Simulation summary

According to HSE12s, AlCuSrN (space group P4/nmm, No. 129) has a computed band gap of 0.00 eV.
At the HSE06 level, AgCuRu2Mg4 (space group P4/mmm, No. 123) (1/1 superlattice) shows a computed band gap of 0.00 eV.
At the HSE06 level, ordered Cs0.5K0.5NbN2 (space group F-43m, No. 216) shows a computed band gap of 2.64 eV.
At the rSCAN level, ordered Mo0.5W0.5BO4 (space group P-4, No. 81) (1/1 superlattice) shows a computed band gap of 0.00 eV.
At the PBEsol level, GaYGe (space group P2/m, No. 10) (1/1 superlattice) shows a computed band gap of 0.00 eV.
According to HSEsol, Al4PtNi (space group Pmmn, No. 59) (2/2 superlattice) has a computed band gap of 0.00 eV.
At the HSE06+D3 level, SbGaSe2Te (space group R3m, No. 160) shows a computed band gap of 0.39 eV.
At the optB88-vdW level, LaYN2 (space group P4/nmm) (2 + 2 superlattice) shows a computed band gap of 0.00 eV.
At the HSE06 level, fergusonite yttrium niobate (space group C2/c, No. 15) shows a computed band gap of 5.28 eV. When it is measured, the band gap is 4.4 eV (transmittance).
According to PBEsol, ordered Al0.5In0.5B2 (space group Pmmm, No. 47) (1/1 superlattice) has a computed band gap of 0.00 eV.
According to mBEEF, AuZnNi8Sc2 (space group P-4m2, No. 115) (1/1 superlattice) has a computed band gap of 0.00 eV.
According to DD-RSH-CAM, SnSeS (space group Pc) (2 + 2 superlattice) (remark: doubtful: differences from other cells or methods may come from unequal k-meshes, smearings or other settings) has a computed band gap of 3.11 eV. Measurements on SnSeS (alloy, P-3m1) find a band gap of 1.59 eV (nanostructure, diffuse reflectance).